Experiment gives unstrained SiO2 (β-quartz, P6222) a = 5, c = 5.5 Å and a density of 2.53 g/cm³ (high-temperature form).
Q: What does GGA-PBEsol give for silica (SiO2) [P6222] (+1% (0001) biaxial strain)?
A: The unit-cell edge length a is 5.137 Å, the lattice constant c is 5.499 Å, the mass density is 2.382 g/cm³, the average nearest-neighbour interatomic distance is 1.620 Å, the shortest O nearest-neighbour distance is 1.620 Å and the longest center-to-vertex distance in the O coordination polyhedron is 1.620 Å.

Q: What does GGA-PBEsol give for Cd2STe [P3m1]?
A: The unit-cell edge length a is 4.337 Å, the lattice constant c is 7.125 Å, the mass density is 5.500 g/cm³, the average nearest-neighbour interatomic distance is 2.592 Å, the shortest Cd nearest-neighbour distance is 2.513 Å and the longest center-to-vertex distance in the Cd coordination polyhedron is 2.804 Å.

Q: What does GGA-PBE give for a two-dimensional crystal of BiSbSeTe2?
A: The unit-cell edge length a is 4.287 Å, the average nearest-neighbour interatomic distance is 3.038 Å and the geometric thickness (center to center of the outermost atoms) is 7.191 Å.

Task: estimate the GGA-PBEsol result for Y2Sc2AlN5 [R3m].
Answer: unit-cell edge length a 3.232 Å, lattice constant c 39.28 Å, mass density 5.114 g/cm³ and average nearest-neighbour interatomic distance 2.260 Å

Task: estimate the GGA-PBEsol result for Fe2MnPd4Pt5 [Pmm2] (+1% [010] uniaxial strain).
Answer: unit-cell edge length a 3.827 Å, lattice constant b 3.890 Å, lattice constant c 11.52 Å, mass density 15.18 g/cm³, average nearest-neighbour interatomic distance 2.700 Å and shortest Pd nearest-neighbour distance 2.691 Å

Task: estimate the r²SCAN result for CSi7Sn2 [P1] (-2.4% (001) biaxial strain).
Answer: unit-cell edge length a 3.730 Å, lattice constant b 5.315 Å, lattice constant c 10.30 Å, mass density 3.817 g/cm³, average nearest-neighbour interatomic distance 2.214 Å and shortest Si nearest-neighbour distance 1.912 Å

Task: estimate the LDA result for O2SeSrTi [Pmm2].
Answer: unit-cell edge length a 3.804 Å, lattice constant b 4.805 Å, lattice constant c 4.562 Å, mass density 4.908 g/cm³, average nearest-neighbour interatomic distance 2.158 Å and shortest O nearest-neighbour distance 1.719 Å

Task: estimate the GGA-PBE result for As4Ba2Co2OTi2 [I4/mmm] (+2.4% (001) biaxial strain).
Answer: unit-cell edge length a 4.135 Å, lattice constant c 26.37 Å, mass density 5.921 g/cm³, average nearest-neighbour interatomic distance 2.538 Å, shortest Ti nearest-neighbour distance 2.068 Å and longest center-to-vertex distance in the Ti coordination polyhedron 2.068 Å

Task: estimate the r²SCAN result for HfVO4 [Pc] (-2% biaxial strain in the (001) plane).
Answer: unit-cell edge length a 4.767 Å, lattice constant b 4.813 Å, lattice constant c 5.408 Å, mass density 7.890 g/cm³, average nearest-neighbour interatomic distance 1.879 Å and shortest O nearest-neighbour distance 1.796 Å

Task: estimate the GGA-PBE result for Cd2Cl3Cs2I3 [P-4m2].
Answer: unit-cell edge length a 5.717 Å, lattice constant c 11.45 Å, mass density 4.339 g/cm³ and average nearest-neighbour interatomic distance 3.035 Å

Q: What does GGA-PBE give for Co2Ni3Si10 [C2/m] (-1% (001) biaxial strain)?
A: The unit-cell edge length a is 12.51 Å, the lattice constant b is 3.770 Å, the lattice constant c is 9.355 Å, the mass density is 4.936 g/cm³, the average nearest-neighbour interatomic distance is 2.306 Å and the shortest Ni nearest-neighbour distance is 2.325 Å.

Task: estimate the GGA-PBE result for InN3ScY [P-3m1].
Answer: unit-cell edge length a 3.343 Å, lattice constant c 16.24 Å, mass density 6.142 g/cm³, average nearest-neighbour interatomic distance 2.341 Å, shortest N nearest-neighbour distance 2.285 Å and longest center-to-vertex distance in the N coordination polyhedron 2.409 Å

Task: estimate the GGA-PBE result for CuPt-ordered AsGa2Sb [R3m] (Pm atomic arrangement with 50% mixed pairs).
Answer: unit-cell edge length a 4.236 Å, lattice constant c 20.75 Å, mass density 5.191 g/cm³ and average nearest-neighbour interatomic distance 2.543 Å

Task: estimate the r²SCAN result for In3PSb2 [I4/mmm].
Answer: unit-cell edge length a 4.185 Å, lattice constant c 17.76 Å, mass density 6.609 g/cm³, average nearest-neighbour interatomic distance 2.831 Å, shortest In nearest-neighbour distance 2.693 Å and longest center-to-vertex distance in the In coordination polyhedron 3.199 Å

As measured, F2OSn2 (C2/m) has a = 9.296, b = 8.076, c = 5.074 Å (diffraction structure determination, on the paper's own axes) and a density of 5.11 g/cm³ (single crystal, measured density).
Task: estimate the rev-vdW-DF2 result for F2OSn2 [C2/m].
Answer: unit-cell edge length a 9.209 Å, lattice constant b 7.906 Å, lattice constant c 5.180 Å, mass density 5.183 g/cm³, average nearest-neighbour interatomic distance 2.136 Å and conventional unit-cell parameter β 98.07 degrees

Q: What does GGA-PBE give for SnGeC14 [P-4m2] (+0.5% biaxial strain in the (001) plane)?
A: The unit-cell edge length a is 5.605 Å, the lattice constant c is 3.939 Å, the mass density is 4.825 g/cm³, the average nearest-neighbour interatomic distance is 1.676 Å, the shortest Sn nearest-neighbour distance is 1.951 Å and the longest center-to-vertex distance in the Sn coordination polyhedron is 1.951 Å.